Simulation summary

When Pt3Zn (P4/mmm, no. 123) is calculated with HSE06, the E_form is -0.38 eV atom⁻¹.
When Ag2HgSiTe4 (I-42m) is calculated with PET-OMAD-S (machine-learned potential), the volume per atom is 30.8 Å3/atom.
We ran PBE0 on KYRuH6 (F-43m) and found that its polycrystalline Poisson's ratio ν (Hill average) is 0.280, its longitudinal wave velocity of the polycrystalline aggregate is 5.147 km s⁻¹, its polycrystalline transverse sound velocity is 2.846 km s⁻¹ and its Debye characteristic temperature from elastic data is 428.9 K.
We ran PBEsol on LaSi3 (Pmmn) and found that its volume per atom is 19.0 Å3/atom.
We ran SevenNet-l3i5 (machine-learned potential) on LaAuAs (I41md, no. 109) and found that its volume per atom is 24.7 Å3/atom.
When Ag2NiCu (P4/mmm) is calculated with PET-OMat-S (machine-learned potential), the bulk modulus B is 121 GPa.
We ran PBEsol+D3(BJ) on LaCuO2 (P63/mmc) (+1% biaxial strain in the (0001) plane) and found that its strain energy is 1.751 meV/atom and its mean in-plane stress (negative in compression) is 1.744 GPa.
In the lab, Bi2S3 (Pnma) shows a smallest direct gap of 1.7 eV (electrodeposited film). When bismuthinite (Bi2S3) (Pnma) (-2.4% uniaxial strain along [001]) is calculated with SCAN+rVV10, the computed smallest valence-to-conduction band gap at the same k-point is 1.458 eV.
We ran M06-SX on AgTaO3 (C2/m, no. 12) and found that its computed smallest valence-to-conduction band gap at the same k-point is 3.714 eV.
When ZrSnO4 (I41/amd, no. 141) is calculated with BEEF-vdW, the volume per atom is 13.6 Å3/atom.
Experiment gives RuSn2 (I4/mcm) a volume of 19.37 Å³/atom (diffraction). When RuSn2 (I4/mcm, no. 140) is calculated with r²SCAN-L, the volume per atom is 19.9 Å3/atom.
We ran HSE06 on Ga6PN3Sb2 (Cm, no. 8) (remark: doubtful: the cell and its end members may not have kept one structure) and found that its ΔE_mix vs. Cm Ga3P2Sb and Cm Ga3N2Sb is 153.4 meV/atom.